Q: What does HSE06@PBE give for the (110) rock-salt lithium chloride surface (thickness t = 9.0 Å)?
A: The calculated VBM–CBM gap is 6.27 eV.
When bulk LiCl (Fm-3m) is measured, the band gap is 9.4 eV.